First-principles data

MnPt2Al [Cmmm], +3% equibiaxial strain in (010) by HSE (remark: not the ground state) → net spin moment 1.19 μB/atom
Lu2S3 [R-3m], in the unit cell of Sc2S3 by GGA-PBEsol → calculated electronic band gap 1.63 eV; vs experimental value: unstrained Lu2S3 (R-3c): band gap = 3.44 eV (295 K, optical absorption edge)
LaZn2GaAl [Imm2], 8 GPa by AM05 → DOS within ~0.2 eV of E_F 0.278 states/eV per atom
Sn3GeTe4 [P2/c], +3% axial strain along [001] at fixed cross-section by r²SCAN → mean nearest-neighbour distance 2.984 Å, shortest Sn nearest-neighbour distance 3.039 Å, maximum distance from Sn to its first-shell neighbors 3.433 Å
MnFe3Ni12 [P4/mmm] by r²SCAN+rVV10 → DOS within ~0.4 eV of E_F 0.541 states/eV per atom, spin polarization near the Fermi level -46.09 %, largest atomic spin magnetic moment 3.635 μ_B
NbCoCu4 [F-43m] by r²SCAN (remark: doubtful: a missing or small moment may come from starting with too little spin, or none) → ΔH_f 0.13 eV atom⁻¹
RhCo2Ni2Al5 [P4/mmm] by MACE-MPA-0 (machine-learned potential) (remark: without LO-TO splitting) → top zone-centre optical mode 359 cm-1
Heusler TaCo2Al, +2% biaxial strain in (110), no Poisson relaxation by r²SCAN → net spin moment 0.50 μB/atom; vs experimental value: unstrained TaCo2Al (Fm-3m): saturation moment per atom = 0.375 μB
TiRuPt2Si5 [P3m1], uniaxial strain ε = +0.75% along [0001] by r²SCAN → lattice constant a 3.994 Å, c 10.39 Å, volumetric mass density 7.864 g/cm³, mean nearest-neighbour distance 2.463 Å, shortest Pt nearest-neighbour distance 2.480 Å, maximum distance from Pt to its first-shell neighbors 2.624 Å
CoAl2 [Fm-3m] by SCAN → volume per atom 14.6 Å^3/atom
LaLi2Au3 [P4/mmm] by SevenNet-l3i5 (machine-learned potential) → ΔH_f -0.63 eV atom⁻¹
Pb2TaO4 [I4/mmm] by MACE-MPA-0 (machine-learned potential) → lowest Γ-point phonon frequency excluding acoustic modes (imaginary reported as negative) -77.87 cm-1
B2NAs [Cm] by r²SCAN → volume per atom 10.2 Å^3/atom
Pb2ZnSnTe4 [P4/mmm], 1.5 GPa by GGA-PBEsol → DOS within ~0.2 eV of E_F 0.226 states/eV per atom
C7H8S [P21], at 6 GPa by optB86b-vdW → calculated electronic band gap 3.19 eV
WNb2S6 [P-6m2], 2 GPa by r²SCAN+D3(BJ) → lattice constant a 3.253 Å, c 18.20 Å, volumetric mass density 5.594 g/cm³, mean nearest-neighbour distance 2.437 Å, shortest S nearest-neighbour distance 2.420 Å, maximum distance from S to its first-shell neighbors 2.454 Å
TiSn [P63/mmc] by DFT-LDA (remark: doubtful) → mean magnitude of the group velocity on the Fermi surface 2.676 10⁵ m/s
Sc3RhNi2Ge3 [Amm2] by GGA-PBEsol → volume per atom 15.3 Å^3/atom
C6N6O3 [P21], 4 GPa by PET-OMAD-S+D3(BJ) (machine-learned potential) → volume per atom 10.5 Å^3/atom
K2Sn4SeS7 [P1], +2% equibiaxial strain in (010) by r²SCAN → m_e* 0.76 mₑ
TaGeNi12Ga2 [I4/mmm] by r²SCAN → volume per atom 11.3 Å^3/atom
Ag3PS4 [Pmn21], under +4.5% shear between [001] and [010] by GGA-PBEsol → harmonic average of the effective mass of holes over crystal directions 0.804 mₑ, total energy per atom referenced to zero strain 1.744 meV/atom, shear stress 0.603 GPa
BaPt3B [P4mm] by AM05 → DOS within ~0.2 eV of E_F 0.457 states/eV per atom
SeO3 [P-421c], at 6 GPa by HSE06+D3(BJ) → calculated electronic band gap 4.22 eV